Simulation summary

crystal & space group & case & method & V/N [Å³/atom] & lab value \\
\hline
CdAlPTe & R3m & - & DFT-r2SCAN & 27 & - \\
B2 NiTi & Pm$\bar{3}$m, #221 & at 16 gigapascals & DFT-HSE06 & 12 & NiTi (P21/m) at ambient pressure: volume = 13.73 Å³/atom (diffraction) \\
cubic NbPt$_2$ & Fd$\bar{3}$m, #227 & - & DFT (LDA) & 16 & NbPt2 (Immm): volume = 15.60 Å³/atom (diffraction) \\
SnSi5Ge6 & C222 & - & vdW-DF3-opt2 & 23 & - \\
monoclinic SbGa$_3$S$_4$Te$_2$ & Cm, #8 & - & DFT-r2SCAN & 28 & - \\
monoclinic Ag$_2$CdGeSe$_3$Te & Cm, #8 & +0.5% axial strain in the [100] direction & DFT-r2SCAN & 28 & - \\
cubic RuCrCoGa & F$\bar{4}$3m, #216 & - & r²SCAN-L & 13 & - \\
TiCo4Pt3 & I4/mmm & at 9 GPa & PET-OMat-S (machine-learned potential) & 13 & - \\
SnTe2 & R-3m & at 2 GPa & vdW-DF2 & 36 & - \\
La2N3 & P-3m1 & - & PET-OMat-S (machine-learned potential) & 17 & - \\
triclinic NaZn$_2$AlSe$_4$ & P1, #1 & - & PET-OMAD-S (machine-learned potential) & 24 & - \\
tetragonal Y$_2$W & I4/mmm, #139 & at 8 gigapascals & AM05 & 22 & - \\
trigonal Pb$_3$Cl$_2$Br$_4$ & P$\bar{3}$m1, #164 & - & r²SCAN+rVV10 & 33 & - \\
K2ScInO4 & P-6m2 & - & DFT-PBEsol & 14 & - \\
cubic Cs$_3$SO$_4$Br & P$\bar{4}$3m, #215 & - & DFT-HSE06 & 31 & - \\
rhombohedral Mg$_2$Co$_3$Ga & R$\bar{3}$m, #166 & - & MS-PBEl & 14 & - \\